ScGaO3 [#156]
functional: HSE06
calculated energy gap: 3.32 eV

MoTiCN [#156]
functional: MACE-MPA-0 (machine-learned potential)
frequency of the lowest Γ-point optical mode (negative values denote imaginary frequencies): 117.9 1/cm

ordered Ge0.25Si0.75 [#156], biaxial ε∥ = -1.2%, (0001) plane
functional: PBE
frequency of the lowest Γ-point optical mode (negative values denote imaginary frequencies): 87.47 1/cm

MoC [P3m1]
functional: LDA
lattice parameter along the a axis: 3.505 Å
c-axis length: 21.51 Å
crystal density: 7.832 g/cc
average nearest-neighbor distance: 2.027 Å
minimum nearest-neighbour distance for Mo: 2.024 Å
lab value: MoC (hcp): density 8.58 g/cm³

stannite-type SnHgCu2Se4
functional: PBEsol
atomic volume: 24.2 Å^3/atom
lab value: volume 24.25 Å³/atom (diffraction)

MoNbS3Se [#156], under 6 GPa
functional: PBE+D3(BJ)
volume change: -8.026 %

AuTaO4 [P2/c]
functional: r2SCAN
density of electronic states g(E) within roughly 0.4 eV on either side of the Fermi level: 0.286 states/eV per atom

PMnO3 [#99], under 5 GPa
functional: r²SCAN+rVV10
net magnetic moment μ: 0.73 μ_B/atom

Ni4GdMg [#216]
functional: PBEsol
lattice parameter along the a axis: 6.919 Å
crystal density: 8.347 g/cc
average nearest-neighbor distance: 2.572 Å
lab value: a = 7.037 Å (powder X-ray diffraction)

ordered Ge0.5Si0.5S2 [#115]
functional: r²SCAN+rVV10
harmonic mean of the directional hole effective masses: 0.982 m_0
G_VRH: 20.99 GPa
Young's modulus E in the Hill approximation: 52.69 GPa
elastic constant C11: 173.3 GPa
elastic constant C12: -5.19 GPa

TiAl3-type InPd3 [#139], I4/mmm starting geometry (form 2)
functional: PBEsol
enthalpy of formation: -0.46 eV/atom

manganese(IV) oxide [#102], -0.5% strain applied along the [110] axis
functional: PET-OMat-S (machine-learned potential)
atomic volume: 9.7 Å^3/atom
lab value: unstrained MnO2 (P42/mnm): volume 9.21 Å³/atom (diffraction)

zirconium(IV) silicate [#216], biaxial ε∥ = -0.5%, (110) plane
functional: PBEsol
atomic volume: 23.3 Å^3/atom
lab value: unstrained ZrSiO4 (I41/amd): volume 10.86 Å³/atom (diffraction)

ordered Sn0.5Ge0.25Si0.25 [#25], biaxial ε∥ = -0.75%, (100) plane
functional: r2SCAN
atomic volume: 27.5 Å^3/atom

ZrHfSe3Te, 2D sheet, +0.5% in-plane biaxial strain
functional: RPBE
remark: doubtful
density of electronic states g(E) within roughly 0.2 eV on either side of the Fermi level: 0.114 states/eV per atom

elpasolite cesium lithium lanthanum chloride [#225], [001]–[110] shear strain: +0.75%
functional: PBEsol
average nearest-neighbor distance: 2.808 Å
smallest first-neighbour distance of lanthanum: 2.741 Å
maximum first-shell La–neighbour separation r_max: 2.741 Å

HfMoN2 [P-6m2], +1.5% shear strain between [11-20] and [0001]
functional: LDA
calculated energy gap: 0.00 eV

AlKSiO4 [#159], -3% equibiaxial strain in (0001), other strain components zero
functional: PBEsol
calculated lowest direct band-gap energy E_dir: 4.740 eV

HfPtPd2Ge2 [P2/m]
functional: PBE
smallest first-neighbour distance of palladium: 2.547 Å
maximum first-shell Pd–neighbour separation r_max: 3.229 Å

ordered Si0.5Ge0.5 [#166]
functional: PBE
remark: without LO-TO splitting
highest phonon wavenumber at q = 0 (without LO–TO splitting): 457 1/cm
lab value: Si0.5Ge0.5 (diamond-type random alloy, Fd-3m): highest zone-centre phonon 490 cm⁻¹ (film, 300 K, Raman scattering)

Sc2GaAlSe6 [R3]
functional: MACE-MPA-0 (machine-learned potential)
remark: without LO-TO splitting
highest phonon wavenumber at q = 0 (without LO–TO splitting): 280 1/cm

Al10CoMo [#148], biaxial ε∥ = +1.6%, (0001) plane
functional: LDA
calculated energy gap: 0.00 eV

SnW3Se5Te3 [#6]
functional: PBE+D3(BJ)
lattice parameter along the a axis: 6.257 Å
b-axis lattice constant: 3.441 Å
c-axis length: 12.90 Å
crystal density: 8.659 g/cc
average nearest-neighbor distance: 2.604 Å
angle β between the conventional lattice vectors a and c: 90.01 °

ordered Na0.75Li0.25S [#156], +2% equibiaxial strain in (0001), other strain components zero
functional: PBEsol
energy relative to the unstrained structure: 3.424 meV atom⁻¹
average in-plane normal stress (+ tensile, − compressive): 1.545 GPa

PdTa2S6, 2D sheet, +1% in-plane biaxial strain
functional: PBEsol
calculated energy gap: 0.00 eV

CrZrN2 [#123]
functional: PBEsol
atomic volume: 10.5 Å^3/atom

SnZrBa2O6 [#225]
functional: B3LYP
calculated energy gap: 6.20 eV
lab value: BaZr0.5Sn0.5O3 (alloy, Pm-3m): band gap 4.2 eV (UV-vis diffuse reflectance at room temperature)

Pt2WTe6 [#12]
functional: r²SCAN+rVV10
remark: doubtful: it includes the strain energy of another functional's geometry
enthalpy of formation: -0.15 eV/atom

FeLiN [#186], +1.5% strain applied along the [0001] axis
functional: PBE
atomic volume: 11.1 Å^3/atom

AlInCu2O4 [#12], biaxial ε∥ = +0.5%, (010) plane
functional: PBEsol
calculated energy gap: 0.86 eV

cubic SrTiO3 [Pm-3m], +2.4% biaxial strain in the (110) plane
functional: PBEsol
atomic volume: 12.2 Å^3/atom
lab value: unstrained SrTiO3 (Pm-3m): volume 11.91 Å³/atom (diffraction)

Al3PAs2 [P3m1], +0.5% biaxial strain in the (0001) plane
functional: PBE0
calculated lowest direct band-gap energy E_dir: 3.606 eV